DFT results

| Formula | Space group | System | Theory | Remark | Result | measured |
|---|---|---|---|---|---|---|
| ordered SnS₀.₅Se₁.₅ | Cm, No. 8 | free-standing 2D crystal, layer count 2 | DFT (LDA) | doubtful | ionization potential 6.2 eV | - |
| BaZrTe₆ | Amm2, No. 38 | Teᵢ× center, pure-element reservoirs, 32-atom supercell | SevenNet-0 (machine-learned potential) | doubtful: it includes the strain energy of another functional's geometry | defect formation energy 1.5 eV | - |
| CoNiSi2 | Pmn21 | (010) surface, 15.6 Å film | DFT-PBE | - | density of states within about 0.2 eV of the Fermi level 0.581 states/eV per atom | - |
| InGa2AlAs4 | R3m | (11-20) surface, 10.3 Å film | AM05 | - | ionization potential 4.9 eV | - |
| MoPt₂ | Immm, No. 71 | (001) slab, 12.4 Å slab | DFT-PBEsol | - | work function 5.6 eV | - |
| CoWP | Pnma | (010) surface, 7.4 Å film | BLYP | - | work function 4.2 eV | - |
| gamma′-Ni₃Ga | - | (111) slab, 6.1 Å slab | DFT-PBEsol | - | calculated band gap 0.0 eV | bulk Ni3Ga (Cu3Au type, Pm-3m): band gap 0 eV (a metal, no gap) |
| FeCoNi | I4mm, No. 107 | (100) slab, 3.7 Å slab | DFT-r2SCAN | - | work function 4.1 eV | - |
| ordered SrZr₀.₅Ti₀.₅O₃ | P4/m, No. 83 | - | WC | doubtful: it includes the strain energy of another functional's geometry | energy of formation -3.3 eV per atom | - |
| beta-Ge3N4 | P63/m | neutral N vacancy (site 2 of 2), 28-atom cell, Ge-rich | MACE-MPA-0 (machine-learned potential) | - | defect formation energy 1.7 eV | - |
| ordered AgIn₀.₅Ga₀.₅Se₂ | I4̄, No. 82 | (100) slab, 12.0 Å slab | PBE+D3 | - | calculated smallest direct gap 0.616 eV | bulk AgIn0.5Ga0.5Se2 (alloy, I-42d): band gap 1.4 eV (optical transmission edge) |
| TiSi | Cmmm, No. 65 | (010) slab, 8.3 Å slab | DFT-PBEsol | - | mean distance to the nearest neighbour 2.618 Å; distance between the film's outermost nuclei 6.148 Å; shortest distance between two atoms 2.617 Å | - |
| antifluorite Na₂S | - | - | DFT-PBEsol | - | lattice constant a 6.501 Å | a = 6.539 Å (antifluorite) |
| TaNbC2 | P4/mmm | (110) surface, 6.7 Å film | DFT-PBEsol | - | work function 3.6 eV | - |
| ScTaN₂O | Cmmm, No. 65 | - | DFT-PBE | - | energy of formation -1.9 eV per atom | - |
| ordered Na₀.₅Li₀.₅LaTi₂O₆ | I4/mmm, No. 139 | - | DFT-PBEsol | - | density 4.995 g/cm³; mean distance to the nearest neighbour 2.072 Å; lattice constant a 5.433 Å; lattice constant c 15.57 Å; mean distance from Na to its 12 nearest neighbours 2.794 Å; mean distance from Li to its 12 nearest neighbours 2.792 Å | - |
| NiCoO₂ | R3̄m, No. 166 | Cu(Co) center, 1 of 7 replaced | DFT-PBEsol | - | lattice constant a 2.800 Å; lattice constant c 16.71 Å; mean distance from the doped site to its 6 nearest neighbours 1.973 Å; change in volume per atom 1.562 % | - |
| ordered Al₁.₅Ga₀.₅O₃ | R3, No. 146 | - | SevenNet-0 (machine-learned potential) | - | highest zone-centre vibration of the computed cell 699.4 cm⁻¹; energy of mixing from Al2O3 and Ga2O3 in the R-3c structure 1.264 meV/atom | - |
| MgZnSnGeO6 | R3 | - | DFT-PBE | doubtful: it includes the strain energy of another functional's geometry | energy of mixing from MgZnSn2O6 and MgZnGe2O6 in the R3 structure 6.931 meV/atom | - |
| zinc blende CdO | - | (110) slab, 10.9 Å slab | PBE+D3 | - | electron affinity 5.0 eV | - |
| FeB-type ZrSi | - | (100) slab, 6.9 Å slab | DFT-PBE | - | density of states within about 0.2 eV of the Fermi level 0.554 states/eV per atom | - |
| HfSeTe | P3m1, No. 156 | free-standing 2D crystal, layer count 3 | PBE+D3(BJ) | - | mean distance to the nearest neighbour 2.734 Å; height between the outermost atoms 16.15 Å; mean spacing of the layers 6.387 Å | - |
| Hf₂Zr₄C₃N₃ | C2/m, No. 12 | (100) slab, 4.9 Å slab | DFT-PBE | - | surface energy 3.2 J/m² | - |
| GaAlSb2 | P3m1 | (11-20) surface, 11.0 Å film | DFT-r2SCAN | doubtful: it includes the strain energy of another functional's geometry | surface energy 0.5 J/m² | - |